DFT results

* ordered Sn0.2Si0.3Ge0.5 (No. 8), Ge_{Si}[0] center (site 2 of 3), calculated in a cell of 30 atoms: hybrid DFT (HSE06) calculated largest Eg near the Fermi energy 0.956 eV, calculated energy gap between occupied and unoccupied states 0.956 eV
* tetragonal indium monotelluride (No. 140): HSEsol calculated largest Eg near the Fermi energy 0.344 eV, calculated energy gap between occupied and unoccupied states 0.344 eV [expt.: band gap = 0.4 eV (tetragonal TlSe-type, 77 K, scanning tunnelling spectroscopy)]
* Tl12SeI11 (No. 44): DFT (r2SCAN) calculated largest Eg near the Fermi energy 2.035 eV, calculated energy gap between occupied and unoccupied states 0.000 eV
* LaYO3 (P3m1), neutral O vacancy (4-fold site), 30-atom cell: hybrid DFT (HSE06) calculated largest Eg near the Fermi energy 3.908 eV, calculated energy gap between occupied and unoccupied states 1.313 eV